tetragonal ordered RbCl0.5Br0.5 [P4/mmm, #123], -1.5% biaxial strain in the (001) plane / GGA-PBE / cell volume per atom 33.6 Å^3/atom
cubic MnNiO2 [Fd-3m, #227] / MACE-MPA-0 (machine-learned potential) (remark: not the ground state) / cell volume per atom 10.7 Å^3/atom
orthorhombic ThGa [Pnma, #62], -0.75% uniaxial strain along [001] / r²SCAN / cell volume per atom 25.6 Å^3/atom [measured: unstrained ThGa (Pnma): volume 25.58 Å³/atom (diffraction)]
rhombohedral Ba2LaTaO6 [R-3, #148], +4.5% biaxial strain in the (0001) plane / r²SCAN / cell volume per atom 17.1 Å^3/atom
orthorhombic TiMoVN3 [Imm2, #44], at 3 GPa / MACE-MPA-0 (machine-learned potential) / cell volume per atom 9.3 Å^3/atom
NaCuO2 [Cmc21] / GGA-PBEsol / cell volume per atom 11.9 Å^3/atom [measured: NaCuO2 (C2/m): volume 11.44 Å³/atom (diffraction)]
orthorhombic W2MoO9 [Cmmm, #65] / PET-MAD-S 1.6 (machine-learned potential) / cell volume per atom 14.9 Å^3/atom
tetragonal LuNbO4 [P-4m2, #115] / LAK / cell volume per atom 11.7 Å^3/atom
Si4GeSn3 [Cmm2] / r²SCAN / cell volume per atom 25.5 Å^3/atom
tetragonal MgLaLuSe4 [I4mm, #107] / GGA-PBEsol / cell volume per atom 24.7 Å^3/atom
tetragonal PbSi9 [I-4, #82] / GFN1-xTB (tight binding) / cell volume per atom 23.5 Å^3/atom
YAlO3 [R-3c] / r²SCAN / cell volume per atom 10.1 Å^3/atom [measured: YAlO3 (P63/mmc): volume 12.34 Å³/atom (diffraction)]
rhombohedral CrVPt2Cd2 [R3m, #160] / PET-OMat-S (machine-learned potential) (remark: not the ground state) / cell volume per atom 19.1 Å^3/atom
tetragonal PtNiAs [P4/nmm, #129] / LAK / cell volume per atom 14.8 Å^3/atom
monoclinic InAlO3 [Cm, #8], -3% biaxial strain in the (001) plane / GGA-PBEsol / cell volume per atom 10.7 Å^3/atom
cubic HfPtSi [F-43m, #216], at 16 GPa / GGA-PBE / cell volume per atom 17.5 Å^3/atom [measured: HfPtSi (Pnma) at ambient pressure: volume 15.91 Å³/atom (diffraction)]
cubic CaMgFeH6 [F-43m, #216] / GGA-PBE / cell volume per atom 8.4 Å^3/atom
tetragonal ordered AlP0.5Sb0.5 [P-4m2, #115], +2.4% uniaxial strain along [100] / GGA-PBE / cell volume per atom 25.4 Å^3/atom
monoclinic ordered NiGe0.125Si0.875 [Pm, #6], +2% biaxial strain in the (100) plane / GGA-PBEsol / cell volume per atom 12.2 Å^3/atom
ZnSnO2 [P4mm], at 6 GPa / rev-vdW-DF2 / cell volume per atom 14.5 Å^3/atom
MnP-type ZrTe [Pnma, #62], -0.5% uniaxial strain along [100] / PET-MAD-S 1.6 (machine-learned potential) / cell volume per atom 24.8 Å^3/atom [measured: unstrained ZrTe (Pnma): volume 24.20 Å³/atom (293 K, diffraction)]
beta-WB / LDA / cell volume per atom 10.1 Å^3/atom [measured: WB (I41/amd): volume 10.27 Å³/atom (diffraction)]
rhombohedral HfNaTeSe [R3m, #160], at 8 GPa / GGA-PBEsol / cell volume per atom 21.3 Å^3/atom
Pb2ZrNbO6 [P4/mmm] / GGA-PBEsol / cell volume per atom 13.8 Å^3/atom
rhombohedral ordered In0.5Ga0.5AlO3 [R3, #146], +1.2% biaxial strain in the (0001) plane / GGA-PBE / cell volume per atom 10.3 Å^3/atom
orthorhombic LiScZr2 [Pmm2, #25], at 6 GPa / PET-OMAD-S (machine-learned potential) / cell volume per atom 19.4 Å^3/atom
tetragonal MgMn3S4 [P-4m2, #115] / LDA / cell volume per atom 19.6 Å^3/atom
orthorhombic Ge2N2O [Cmc2_1, #36] / GGA-PBE / cell volume per atom 14.3 Å^3/atom [measured: volume 13.68 Å³/atom (diffraction)]
fluorite-type LaH2 [Fm-3m, #225] / MS2 / cell volume per atom 14.9 Å^3/atom [measured: volume 15.17 Å³/atom (diffraction)]
hexagonal CsLiS [P6_3/mmc, #194] / r²SCAN / cell volume per atom 27.9 Å^3/atom
rhombohedral ordered Mg0.2Zn0.8S0.8Se0.2 [R3m, #160], +0.75% biaxial strain in the (10-10) plane / GGA-PBEsol / cell volume per atom 20.7 Å^3/atom
orthorhombic BeHg3S3Te [Pmm2, #25] / MACE-MPA-0 (machine-learned potential) / cell volume per atom 22.0 Å^3/atom